First-principles data

Na4Mn5O12 in C2, no. 5, element: O by harmonic phonons in HSE06 (as a correction to r²SCAN's, with PBEsol+U's Born charges) => minimum Γ-point optical mode frequency with the HSE06 hybrid functional (imaginary modes negative) 99 cm-1, highest Γ-point phonon frequency without LO-TO splitting (HSE06) 715 cm-1, wavenumber of the softest cell-doubling phonon with the HSE06 hybrid functional (negative when imaginary) 34 cm-1, HSE06 imaginary soft-mode frequency (most negative value, 0 if none) 0 cm-1, maximum phonon frequency (HSE06) 736 cm-1, average vibrational frequency calculated with the HSE06 hybrid functional 392 cm-1
Ge2VO6 in P42/mnm, element: V by harmonic phonons in HSE06 (with PBEsol+U's Born charges) => minimum Γ-point optical mode frequency with the HSE06 hybrid functional (imaginary modes negative) 156 cm-1, highest Γ-point phonon frequency without LO-TO splitting (HSE06) 854 cm-1, wavenumber of the softest cell-doubling phonon with the HSE06 hybrid functional (negative when imaginary) 93 cm-1, HSE06 imaginary soft-mode frequency (most negative value, 0 if none) 0 cm-1, maximum phonon frequency (HSE06) 856 cm-1, average vibrational frequency calculated with the HSE06 hybrid functional 446 cm-1
Y2ZrO5 in Pnma, no. 62 by harmonic phonons in HSE06 (as a correction to r²SCAN's) => minimum Γ-point optical mode frequency with the HSE06 hybrid functional (imaginary modes negative) 71 cm-1, highest Γ-point phonon frequency without LO-TO splitting (HSE06) 670 cm-1, wavenumber of the softest cell-doubling phonon with the HSE06 hybrid functional (negative when imaginary) 66 cm-1, HSE06 imaginary soft-mode frequency (most negative value, 0 if none) 0 cm-1, maximum phonon frequency (HSE06) 682 cm-1, average vibrational frequency calculated with the HSE06 hybrid functional 344 cm-1
Na2ZrTeO6 in P21/c, no. 14, element: Zr by harmonic phonons in HSE06 (as a correction to r²SCAN's) => minimum Γ-point optical mode frequency with the HSE06 hybrid functional (imaginary modes negative) 104 cm-1, highest Γ-point phonon frequency without LO-TO splitting (HSE06) 870 cm-1, wavenumber of the softest cell-doubling phonon with the HSE06 hybrid functional (negative when imaginary) 75 cm-1, HSE06 imaginary soft-mode frequency (most negative value, 0 if none) 0 cm-1, maximum phonon frequency (HSE06) 877 cm-1, average vibrational frequency calculated with the HSE06 hybrid functional 349 cm-1
GaCrO3 in R-3, no. 148, element: Ga by harmonic phonons in HSE06 (as a correction to r²SCAN's, with PBEsol+U's Born charges) => minimum Γ-point optical mode frequency with the HSE06 hybrid functional (imaginary modes negative) 181 cm-1, highest Γ-point phonon frequency without LO-TO splitting (HSE06) 714 cm-1, wavenumber of the softest cell-doubling phonon with the HSE06 hybrid functional (negative when imaginary) 139 cm-1, HSE06 imaginary soft-mode frequency (most negative value, 0 if none) 0 cm-1, maximum phonon frequency (HSE06) 739 cm-1, average vibrational frequency calculated with the HSE06 hybrid functional 411 cm-1
scheelite-type scandium vanadate in I41/a, no. 88, element: O by harmonic phonons in HSE06 (as a correction to r²SCAN's) => minimum Γ-point optical mode frequency with the HSE06 hybrid functional (imaginary modes negative) 183 cm-1, highest Γ-point phonon frequency without LO-TO splitting (HSE06) 868 cm-1, wavenumber of the softest cell-doubling phonon with the HSE06 hybrid functional (negative when imaginary) 86 cm-1, HSE06 imaginary soft-mode frequency (most negative value, 0 if none) 0 cm-1, maximum phonon frequency (HSE06) 938 cm-1, average vibrational frequency calculated with the HSE06 hybrid functional 407 cm-1; vs measured: highest zone-centre phonon = 826.1 cm⁻¹ (powder, Raman)
CdSnAsP in Cc, no. 9, element: Sn by harmonic phonons in HSE06 (as a correction to r²SCAN's) => minimum Γ-point optical mode frequency with the HSE06 hybrid functional (imaginary modes negative) 54 cm-1, highest Γ-point phonon frequency without LO-TO splitting (HSE06) 339 cm-1, wavenumber of the softest cell-doubling phonon with the HSE06 hybrid functional (negative when imaginary) 44 cm-1, HSE06 imaginary soft-mode frequency (most negative value, 0 if none) 0 cm-1, maximum phonon frequency (HSE06) 351 cm-1, average vibrational frequency calculated with the HSE06 hybrid functional 173 cm-1